Computed values

- ordered Hg0.5Zn0.5Te [No. 160]: r2SCAN+D3(BJ)-ATM+SOC V/N 31.3 Å^3/atom
- NbTa2PN2 [No. 6]: GGA-PBEsol V/N 13.1 Å^3/atom
- Nb4As3P [C2], +1.6% biaxial strain in the (010) plane, other dimensions held: r2SCAN meta-GGA average nearest-neighbor distance ⟨dNN⟩ 2.612 Å, min. Nb–1NN distance 2.580 Å, longest Nb–neighbour distance in the first coordination sphere 2.667 Å
- Li6SbBi [R-3m], +1% biaxial strain in the (0001) plane, other dimensions held: HSE06@PBE calculated Eg^dir 1.655 eV
- VNb2Ti2N5 [No. 107], -1% equibiaxial strain in (100): PET-OMat-S (machine-learned potential) V/N 10.0 Å^3/atom
- hexagonal Gd2O2S [P-3m1]: LAK magnetic moment 2.80 Bohr magnetons per atom
- Hf3NbFe8 [P3m1], +0.8% uniaxial strain along [0001]: SevenNet-l3i5 (machine-learned potential) V/N 14.0 Å^3/atom
- beta-tridymite SiO2 [P63/mmc], +1.6% uniaxial strain along [0001], other dimensions held: PET-OMAD-S (machine-learned potential) (remark: without LO-TO splitting) ω_max(Γ) 1202 cm^-1 [experiment: unstrained SiO2 (P42/mnm): highest zone-centre phonon = 966.2 cm⁻¹ (Raman)]
- WZrYbO6 [No. 99]: GGA-PBEsol (remark: 4f levels left out) calculated Eg^dir 0.604 eV
- dipotassium trisulfide [No. 36], +3% equibiaxial strain in (001): GGA-PBEsol (remark: without LO-TO splitting) ω_max(Γ) 448 cm^-1
- BeCuP [No. 129]: PET-OMat-S (machine-learned potential) E_f -0.06 eV/atom
- Pb3Ge5 [No. 21]: SevenNet-l3i5 (machine-learned potential) (remark: without LO-TO splitting) ω_max(Γ) 160 cm^-1